DFT results

Task: estimate the PBEsol result for orthorhombic MgGeN2 (space group Pna21) (+1% uniaxial strain along [010]).
Answer: volume 12 Å³/atom

Task: estimate the SevenNet-l3i5 (machine-learned potential) result for SnGe2O6 (space group C2, monoclinic).
Answer: volume 16 Å³/atom

Q: What does PET-OMAD-S (machine-learned potential) give for cubic Ba2BiTaO6 (space group Fm-3m, cubic) (+1.6% biaxial strain in the (001) plane)?
A: The volume is 16 Å³/atom.

Task: estimate the PBEsol result for ordered Ge0.5Si0.5C (space group P3m1, trigonal) (+2% biaxial strain in the (0001) plane).
Answer: volume 11 Å³/atom

Q: What does PET-OMat-S (machine-learned potential) give for Hf4Co7Ge6 (space group Im-3m, cubic) (+1.2% biaxial strain in the (110) plane)?
A: The volume is 14 Å³/atom.

Q: What does vdW-DF-cx give for PbZrO3 (space group Amm2)?
A: The volume is 15 Å³/atom.
Measurements on PbZrO3 (Amm2) find a volume of 14.36 Å³/atom (diffraction).

Q: What does SevenNet-l3i5 (machine-learned potential) give for HfZrTi2Si4 (space group Pm) (+2.25% biaxial strain in the (010) plane)?
A: The volume is 17 Å³/atom.

Q: What does LDA give for Sr2TiSnO6 (space group I4/m, tetragonal)?
A: The volume is 12 Å³/atom.

Task: estimate the PBE result for hexagonal Ta5Si3 (space group P63/mcm).
Answer: volume 16 Å³/atom
In experiments on Ta5Si3 (I4/mcm), the volume is 15.44 Å³/atom (diffraction).

Q: What does PET-OMat-S (machine-learned potential) give for Hf3ZrO8 (space group P-4m2) (-1% biaxial strain in the (001) plane)?
A: The volume is 11 Å³/atom.

Task: estimate the PET-OMat-S (machine-learned potential) result for ordered SrHf0.5Zr0.5N2 (space group C2/m, monoclinic) (+3% uniaxial strain along [100]).
Answer: volume 15 Å³/atom

Q: What does MACE-MPA-0 (machine-learned potential) give for AlYO3 (space group P3m1, trigonal) (remark: doubtful: it relaxed to a cell whose proportions differ from the given one's by over 8%)?
A: The volume is 13 Å³/atom.
In the lab, AlYO3 (P63/mmc) shows a volume of 12.34 Å³/atom (diffraction).